Calculated properties

At the LDA level, CoCu2Ni (space group P3m1) shows a volume of 10.4 Å³/atom. According to GW (G0W0 from PBE), ordered Ba₀.₅Sr₀.₅TiO₃ (space group R3m) (biaxially strained by +1% in the (0001) plane) has a calculated band gap of 3.65 eV. Experimentally, Ba0.5Sr0.5TiO3 (alloy, Pm-3m) has an optical gap of 3.2 eV (film, spin-coated at 8000 rpm on Si, annealed at 850 C, Tauc plot from reflectance). At the TASK level, ordered Sn₀.₅Ge₀.₅Se₀.₇₅Te₀.₂₅ (space group Pm) shows a mean electron effective mass of 0.21 m_e. At the PBEsol level, ordered W₀.₅Mo₀.₅O₃ (space group Cmcm) (biaxially strained by -3% in the (001) plane) shows a volume of 13.2 Å³/atom. According to PET-OMat-S (machine-learned potential), C14 ScFe2 (space group P63/mmc) (+1% biaxial strain in the (0001) plane) has an energy relative to the unstrained cell of 1.579 meV/atom and a mean in-plane stress, positive in tension of 1.812 GPa. According to MACE-MPA-0 (machine-learned potential), Ba2TiNbO6 (space group P4/mmm) has a lowest optical phonon at the zone centre (negative if imaginary) of -98.61 cm⁻¹. At the PBE level, Cu₇InO₄ (space group R-3m) (remark: doubtful: the gap is so narrow that the bands may be inverted) shows a hole mass (harmonic mean over directions) of 4.195 m_e. According to CHGNet 0.3.0 (machine-learned potential), B2 YZn (space group Pm-3m) has a volume of 23.1 Å³/atom. As measured, it has a volume of 22.56 Å³/atom (diffraction). According to SevenNet-l3i5+D3(BJ) (machine-learned potential), O₂SnZn (space group P4mm) has a volume of 15.8 Å³/atom. According to PBEsol, C₂GaNb (space group P6₃mc) (biaxially strained by -1.5% in the (11-20) plane) has a volume of 13.1 Å³/atom. At the PET-OMAD-S (machine-learned potential) level, a 2D form of Ge₂SbScSe₅ (biaxial in-plane strain ε = -1%) shows an energy relative to the unstrained cell of 1.222 meV/atom and a mean in-plane stress, positive in tension of -1.343 N/m. According to PBE, C₂Co₆GeZn (space group P4/mmm) (biaxially strained by -1.6% in the (001) plane) has a density of states within about 0.2 eV of the Fermi level of 0.570 states/eV per atom. At the PBEsol level, AlNbO₄ (aluminum orthoniobate) (space group Pbcn) shows a formation energy of -2.88 eV/atom. At the PBE level, Ni (nickel) (remark: doubtful) shows a bulk modulus of 197 GPa. Experiment gives it a bulk modulus of 190 GPa (polycrystal, 300 K). According to PBE, C₅P₃Rb (space group Amm2) (at the lattice parameters of RbB₃C₅) has a density of states within about 0.2 eV of the Fermi level of 0.273 states/eV per atom. According to r2SCAN, HfPt₃Si₄ (space group Pm) (+2.4% [100] uniaxial strain, lateral dimensions fixed) has a density of states within about 0.2 eV of the Fermi level of 0.447 states/eV per atom and a uniaxial stress, positive in tension of 5.410 GPa. According to PBE, HfSiO₄ (hafnium(IV) silicate) (space group Ima2) (+0.5% axial strain in the [100] direction) has a lattice constant a of 5.616 Å, a lattice constant b of 10.05 Å, a lattice constant c of 10.85 Å, a density of 2.936 g/cm³, a mean distance to the nearest neighbour of 1.730 Å and a shortest distance from Hf to its first shell of neighbours of 1.918 Å. Experimentally, unstrained HfSiO4 (hafnon (zircon type), I41/amd) has a density of 6.97 g/cm³. According to PBEsol, ordered InGa₀.₅Al₀.₅O₃ (space group P-6m2) (+3.6% biaxial strain in (0001), no Poisson relaxation) has a static dielectric constant of 13.7. At the HSE06@PBE level, altaite (lead monotelluride) shows a calculated smallest direct gap of 1.143 eV. In experiments on it, the smallest direct gap is 0.32 eV (rocksalt, 300 K, direct). At the PW91 level, AlCo₈Ta₃ (space group C2/m) (under 1.5 GPa) shows a density of states within about 0.4 eV of the Fermi level of 0.681 states/eV per atom. At the PBEsol level, LaTaO₄ (lanthanum orthotantalate) (space group P-4m2) (at the lattice parameters of YTaO₄) shows a hole mass (harmonic mean over directions) of 1.099 m_e. At the PET-OMat-S (machine-learned potential) level, HfO₅W (space group Pm) (+3% biaxial strain in (100), no Poisson relaxation) shows an energy relative to the unstrained cell of 27.32 meV/atom and a mean in-plane stress, positive in tension of 9.809 GPa. At the PBEsol level, ScPb2TaO6 (space group Amm2) shows a bulk modulus of 121 GPa. According to r2SCAN, Ta3AlC2 (space group P63/mmc) (-2.25% uniaxial strain along [0001], other dimensions held) has a mean distance to the nearest neighbour of 2.285 Å, a shortest distance from Al to its first shell of neighbours of 2.794 Å and a longest distance from Al to its first shell of neighbours of 3.090 Å. According to HSE06@PBE, In2GeSiO7 (space group Cm) (+0.8% biaxial strain in the (001) plane) has a calculated band gap of 4.19 eV. According to non-SCC DFTB+LJ (tight binding), 3R-molybdenum(IV) sulfide (space group R3m) (biaxially strained by +1% in the (0001) plane) has a mean electron effective mass of 0.85 m_e. In experiments on MoS2 (P63/mmc), the electron mass is 0.85 m_e (approximate, electron-doped surface layer, density of order 1e13 cm-2, ARPES). At the PBE level, Fe2RhNi5 (space group Pmmm) shows a density of 9.062 g/cm³, a mean distance to the nearest neighbour of 2.512 Å, a lattice constant a of 3.585 Å, a lattice constant b of 3.630 Å, a lattice constant c of 7.154 Å and a mean distance from the Rh site to its 12 nearest neighbours of 2.566 Å. At the HSE06@PBE level, ordered Sn₀.₂₅Ge₀.₂₅Si₀.₅O₂ (space group Pmmm) shows a calculated smallest direct gap of 4.260 eV. At the r2SCAN level, SnSiGe2 (space group P-4m2) (+3.6% uniaxial strain along [001], other dimensions held) shows a lowest optical phonon at the zone centre (negative if imaginary) of 51.22 cm⁻¹. According to Stillinger-Weber (force field), ordered Cd₀.₅Zn₀.₅Se (space group R3m) (biaxially strained by -1% in the (0001) plane) has an energy relative to the unstrained cell of 2.058 meV/atom and a mean in-plane stress, positive in tension of -1.327 GPa. At the r2SCAN level, C₅Cr₂Hf₂Nb (space group R3m) (FM state) shows a density of states within about 0.4 eV of the Fermi level of 0.285 states/eV per atom, a spin polarisation near the Fermi level of 37.05 % and a largest spin moment on one atom of 2.232 μB. At the PBE level, ordered CdScIn₀.₅Ga₀.₅O₄ (space group C2/m) (biaxially strained by -2% in the (010) plane) shows a hole mass (harmonic mean over directions) of 1.457 m_e, an energy relative to the unstrained cell of 8.156 meV/atom and a mean in-plane stress, positive in tension of -4.715 GPa.